Calculated properties

* D022 TaNi3 (I4/mmm): DFT-PBEsol D_calc 12.45 g/cm³, mean distance to the closest neighbouring atom 2.537 Å, cell length a 3.588 Å, lattice parameter c 7.399 Å, ⟨d⟩ from the Ta site to its 12 NNs 2.563 Å [lab value: a = 3.627, c = 7.455 Å (diffraction)]
* zinc blende indium(III) phosphide, under uniaxial strain of +2% in the [111] direction: DFT (LDA) volume 25 Å³ per atom [lab value: unstrained InP (F-43m): volume = 25.41 Å³/atom (diffraction)]
* VCoSi (F4̄3m): DFT-PBEsol cell length a 5.362 Å, D_calc 5.945 g/cm³, mean distance to the closest neighbouring atom 2.322 Å
* zinc-blende CdSe (F-43m), +2.4% biaxial strain in the (111) plane, other dimensions held: DFT-PBEsol electron band mass 0.04 m₀ [lab value: CdSe (F-43m): electron mass = 0.119 m_e (film, doped, 10.5 nm, 4.2 K, cyclotron resonance)]
* calcium boride (Pm3̄m): DFT-PBEsol volume 10 Å³ per atom [lab value: volume = 10.21 Å³/atom (diffraction)]
* Ru3Rh (P-6m2): MACE-MPA-0 (machine-learned potential) polycrystalline shear modulus in the Voigt-Reuss-Hill approximation 191.8 GPa, modulus of elasticity (Hill average) 483.6 GPa, elastic stiffness coefficient c11 642.1 GPa, elastic stiffness coefficient c12 206.3 GPa, elastic stiffness coefficient c13 188.0 GPa, elastic stiffness coefficient c33 584.8 GPa
* B1 tantalum monocarbide: DFT (r2SCAN) electrical resistivity at 300 K 20 uOhm cm [lab value: resistivity = 25 μΩ cm (295 K, handbook value)]
* AuCu3-type ScIn3 (Pm-3m): PET-OMAD-S (machine-learned potential) (remark: without LO-TO splitting) highest optical phonon frequency at Γ 185 cm^-1
* NiAs-type PtSb (P63/mmc): LAK electronic DOS in a window of about ±0.2 eV centered on the Fermi energy 0.462 states/eV per atom, mean Fermi velocity ⟨vF⟩ 7.376 10⁵ m/s
* L12 LuAl₃ (Pm3̄m): PET-OMat-S (machine-learned potential) (remark: without LO-TO splitting) highest optical phonon frequency at Γ 272 cm^-1
* PbFCl-type lanthanum fluoride sulfide, -1.5% biaxial strain parallel to (001): PBE0@PBE calculated Eg 3.0 eV [lab value: unstrained LaSF (P4/nmm): band gap = 2.71 eV (powder, diffuse reflectance)]
* ilmenite CdTiO3 (R-3): PET-OMAD-S (machine-learned potential) bulk modulus K 163 GPa [lab value: CdTiO3 (perovskite, Pnma): bulk modulus = 212 GPa (adiabatic aggregate value)]
* Pt₂Al₃ (P3̄m1): DFT-PBE electronic DOS in a window of about ±0.2 eV centered on the Fermi energy 0.172 states/eV per atom
* GaInP₂ (P3m1): PBEsol on HSE06 bands + spin-orbit coupling (remark: doubtful) basal-plane hole mobility at room temperature 201.1 cm2/V·s [lab value: Ga0.5In0.5P (alloy, F-43m): hole mobility = 40 cm²/(V s) (1e+18 carriers per cm³, 300 K, p-type, Zn-doped)]
* zinc silicon nitride (P3m1), -1% biaxial strain parallel to (101̄0): DFT-PBEsol volume 10 Å³ per atom
* cubic boron monoarsenide (F4̄3m), under uniaxial strain of +1.5% in the [111] direction: DFT-PBEsol calculated Eg 1.0 eV [lab value: unstrained BAs (cubic (zinc blende), F-43m): band gap = 1.82 eV (single crystal, 300 K, UV-visible absorption)]
* beta-dimagnesium silicide, under uniaxial strain of +3% in the [001] direction: DFT-PBEsol D_calc 1.977 g/cm³, mean distance to the closest neighbouring atom 2.756 Å, smallest first-neighbour distance of magnesium 2.756 Å, distance from Mg to its farthest first-shell neighbor 2.756 Å, mean lateral strain ε_lat -0.474 % [lab value: unstrained Mg2Si (fluorite, Fm-3m): density = 1.94 g/cm³ (293 K)]
* AuAg₂Sb (P3̄m1): DFT-PBEsol lowest Γ-point phonon frequency excluding acoustic modes (imaginary reported as negative) 40.73 cm^-1, basal-plane ρe-ph at room temperature 12.36 uOhm cm, ρc (phonon-limited, 300 K) 16.74 uOhm cm, electron-phonon coupling constant λ 0.704, electronic mean free path at room temperature 8.091 nm
* tetragonal SrC2 (I4/mmm), -2% uniaxial strain along [110]: DFT (r2SCAN) calculated Eg 1.9 eV
* Sc₄NiPd₃Sb₄ (P4̄3m): DFT (LDA) E_form -1.1 eV/atom
* TiHfCN (P4/mmm): DFT-PBE volume 11 Å³ per atom
* CuZnSTe (R3m): WC calculated Eg 0.0 eV
* B2 PdCu (Pm3̄m): DFT (LDA) volume 13 Å³ per atom [lab value: volume = 13.34 Å³/atom (diffraction)]
* alpha-scandium: DFT (r2SCAN) direction-averaged ρλ 9.093 10⁻¹⁶ Ω m², ρλ perpendicular to the c-axis 15.06 10⁻¹⁶ Ω m², ρλ along the c-axis 5.072 10⁻¹⁶ Ω m², Poisson's ratio (Voigt–Reuss–Hill average) 0.283, vL (polycrystal) 5.551 km/s, polycrystalline transverse sound velocity 3.053 km/s [lab value: Poisson's ratio = 0.28 (α), longitudinal speed of sound = 5.57 km/s, transverse speed of sound = 3.07 km/s (polycrystal, transducer transit time)]